DFT results

Be1 Hg2 Se3 [Cmc2_1] by MACE-MPA-0+D3(BJ) (machine-learned potential) => ΔE_f -0.38 eV/atom
Cu3 Ni1 P4 Ru4 [P-43m] by SevenNet-0 (machine-learned potential) => Hill-averaged shear modulus G_H 34.16 GPa, Young's modulus (Voigt–Reuss–Hill average) 96.73 GPa, stiffness matrix element C11 253.0 GPa, stiffness matrix element C12 160.4 GPa, stiffness matrix element C44 27.83 GPa, ν_VRH 0.416
Al1 Cu1 Ir1 Zn1 [I-4m2] by optPBE-vdW => softest optical mode frequency at q = 0 (negative if unstable) 91.77 cm⁻¹
infinite-layer CaCuO2, +1.5% [110] uniaxial strain, lateral dimensions fixed by PBEsol => electronic DOS in a window of about ±0.2 eV centered on the Fermi energy 0.179 states/eV per atom, mean Fermi speed 6.606 10⁵ m/s, strain energy 2.842 meV atom⁻¹, tension-positive uniaxial stress 5.245 GPa
C3 Ti1 V1 W1 [P-6] by PET-OMat-S (machine-learned potential) => Hill-averaged shear modulus G_H 149.1 GPa, Young's modulus (Voigt–Reuss–Hill average) 382.0 GPa, stiffness matrix element C11 488.0 GPa, stiffness matrix element C12 170.2 GPa, stiffness matrix element C13 153.1 GPa, stiffness matrix element C33 714.0 GPa
C3 Ge1 Pb1 Si2 Sn1 [Cm] by HSE06 (remark: doubtful) => theoretical band gap 0.22 eV
Mg1 Te1 [R-3m] by HSE12 => theoretical lowest direct band-gap energy E_dir 3.225 eV [measured: Mg1 Te1 (F-43m): band gap = 3.5 eV (quoted in the Experimental column of Table 1)]
Au2 Na1 Rb1 [P4/mmm] by r²SCAN => mass density 7.669 g/cc, mean NN distance 3.125 Å, unit-cell edge length a 3.763 Å, unit-cell edge length c 7.684 Å, average distance from the Na site to its 14 nearest neighbors 3.362 Å
Al2AsSb [I-42d], +1.2% biaxial strain in the (001) plane by PBEsol => softest optical mode frequency at q = 0 (negative if unstable) 74.04 cm⁻¹, orientation-averaged phonon thermal conductivity at 300 K 29.15 W/(m·K), lattice thermal conductivity perpendicular to the c axis at 300 K 29.91 W/(m·K), lattice contribution to the c-axis thermal conductivity at 300 K 27.62 W/(m·K), κ_l,avg (300 K, no isotope scattering) 29.58 W/(m·K)
In3 Ta1 [I4/mmm] by PBEsol => stiffness matrix element C13 61.69 GPa, stiffness matrix element C33 184.6 GPa, stiffness matrix element C44 48.86 GPa, ν_VRH 0.289, polycrystalline longitudinal sound velocity 4.043 km/s, isotropic aggregate V_S 2.204 km/s
LiTaO3 [Cmmm] by HSE03 => theoretical band gap 3.59 eV [measured: LiTaO3 (R3c): band gap = 4.7 eV]
As1 La1 Mn1 O6 [P312], fixed LaMnSbO6 cell by r2SCAN+rVV10 => maximum site-projected spin moment 2.701 μ_B